Experimentally, NaMnAs (P4/nmm) has a volume of 20.87 Å³/atom (diffraction).
Q: What does MACE-MPA-0 (machine-learned potential) give for NaMnAs (P4/nmm) (remark: doubtful: it relaxed to a cell whose proportions differ from the given one's by over 8%)?
A: The V/N is 19.5 Å³ per atom.

Experimentally, GaPO4 (P3121) has a volume of 12.74 Å³/atom (293 K, diffraction).
Q: What does PW91 give for gallium phosphate (I-4, No. 82)?
A: The V/N is 14.9 Å³ per atom.

Q: What does PBE give for Ni₃Cu₃Sn₂ (Pm, No. 6) (at a pressure of 9 GPa)?
A: The V/N is 12.9 Å³ per atom.

Task: estimate the PBEsol result for ordered Zr₀.₅Ti₀.₅Ge (Pmma, No. 51) (+1% (001) biaxial strain).
Answer: V/N 17.2 Å³ per atom

Task: estimate the PBE result for In2GaAlS6 (P-6m2) (at 2 GPa).
Answer: V/N 20.9 Å³ per atom

Task: estimate the GFN1-xTB (tight binding) result for zirconium diselenide (P4₂/nmc, No. 137).
Answer: V/N 23.9 Å³ per atom

Experimentally, LaScO3 (Pnma) has a volume of 13.31 Å³/atom (diffraction).
Task: estimate the PET-OMat-S (machine-learned potential) result for orthorhombic lanthanum scandate (Pnma, No. 62).
Answer: V/N 13.6 Å³ per atom

Experiment gives unstrained HgMn (Pm-3m) a volume of 18.21 Å³/atom (diffraction).
Q: What does PBEsol give for CsCl-type HgMn (Pm-3m, No. 221) (+0.5% uniaxial deformation along [001])?
A: The V/N is 16.9 Å³ per atom.

Q: What does PBE give for TlScF₄ (P4/mmm, No. 123) (+3% uniaxial deformation along [001])?
A: The V/N is 19.1 Å³ per atom.

In experiments on LiBr (Fm-3m), the volume is 20.81 Å³/atom (diffraction).
Task: estimate the PBEsol result for B1 lithium bromide.
Answer: V/N 19.8 Å³ per atom

Experiment gives unstrained Tl2MnGeTe4 (I-42m) a volume of 30.70 Å³/atom (175 K, diffraction).
Task: estimate the PBEsol result for Tl₂MnGeTe₄ (I-42m, No. 121) (+1.2% (001) biaxial strain).
Answer: V/N 29.5 Å³ per atom

In experiments on unstrained Ba2YNbO6 (Fm-3m), the volume is 14.99 Å³/atom (diffraction).
Q: What does PBEsol give for cubic double perovskite BYNO (+1.5% (110) biaxial strain)?
A: The V/N is 15.2 Å³ per atom.

Q: What does PBE give for InB₂AsBi₂ (Cm, No. 8)?
A: The V/N is 22.8 Å³ per atom.

As measured, MgO (Fm-3m) has a volume of 9.34 Å³/atom (diffraction).
Task: estimate the revPBE result for wurtzite magnesium oxide (P6₃mc, No. 186).
Answer: V/N 12.5 Å³ per atom

Task: estimate the r²SCAN result for HgCdSeTe (Pmm2).
Answer: V/N 32.3 Å³ per atom

Task: estimate the PBE result for ordered Ge₁.₅Si₁.₅N₄ (Cc, No. 9) (+2% (100) biaxial strain).
Answer: V/N 12.0 Å³ per atom

Task: estimate the PBEsol result for ordered Cd₀.₅Zn₀.₅O (P3m1, No. 156) (+4.5% (0001) biaxial strain).
Answer: V/N 14.4 Å³ per atom

Q: What does PBE give for Ti₂CN (R-3m, No. 166) (-2% (0001) biaxial strain)?
A: The V/N is 9.6 Å³ per atom.

Q: What does GFN1-xTB (tight binding) give for Ge3Si (C2/m) (-3% biaxial strain in the (001) plane)?
A: The V/N is 22.9 Å³ per atom.

Task: estimate the PET-OMat-S (machine-learned potential) result for ZrTa₄C₅ (C2/m, No. 12) (+1.2% (001) biaxial strain).
Answer: V/N 11.7 Å³ per atom

Task: estimate the PBE+U result for Li3Mn3O4F4 (C2/m).
Answer: V/N 11.0 Å³ per atom

Q: What does r²SCAN give for Zn₆SeS₂Te₃ (P31m, No. 157)?
A: The V/N is 24.5 Å³ per atom.

Q: What does MACE-MPA-0 (machine-learned potential) give for Sc₂LaAlO₆ (R3, No. 146) (at a pressure of 3 GPa)?
A: The V/N is 12.0 Å³ per atom.

Experiment gives unstrained Au2Na (Fd-3m) a volume of 20.16 Å³/atom (diffraction).
Task: estimate the PET-OMAD-S (machine-learned potential) result for cubic Laves phase Au₂Na (+0.75% uniaxial deformation along [110]).
Answer: V/N 19.8 Å³ per atom

Task: estimate the PET-MAD-S 1.6+D3(BJ) (machine-learned potential) result for BiSb₃Te₆ (R3m, No. 160) (+1.2% uniaxial deformation along [1-100]).
Answer: V/N 33.5 Å³ per atom

Task: estimate the PET-OMat-S (machine-learned potential) result for InGa3P4 (R3m) (-2.4% uniaxial strain along [1-100]).
Answer: V/N 21.9 Å³ per atom

Task: estimate the PBE result for ordered Na₀.₈Li₀.₂F (I4/mmm, No. 139) (-1% (001) biaxial strain).
Answer: V/N 12.0 Å³ per atom

Task: estimate the LDA result for ordered Mg₀.₁₂₅Cd₀.₅Zn₀.₃₇₅O (Pm, No. 6) (+2.4% uniaxial deformation along [001]).
Answer: V/N 13.3 Å³ per atom

Q: What does PBE give for Ta₅C₆ (P6₃/mcm, No. 193)?
A: The V/N is 12.0 Å³ per atom.

Q: What does PBE+D3(BJ) give for Al₃B₃N₄As₂ (Amm2, No. 38)?
A: The V/N is 13.6 Å³ per atom.

Task: estimate the PET-OMAD-S (machine-learned potential) result for ordered Si₀.₅Ge₂.₅N₄ (Pm, No. 6) (+1.5% uniaxial deformation along [001]).
Answer: V/N 12.1 Å³ per atom

Task: estimate the LDA result for ordered Ge₀.₄Si₀.₆ (Imm2, No. 44).
Answer: V/N 20.4 Å³ per atom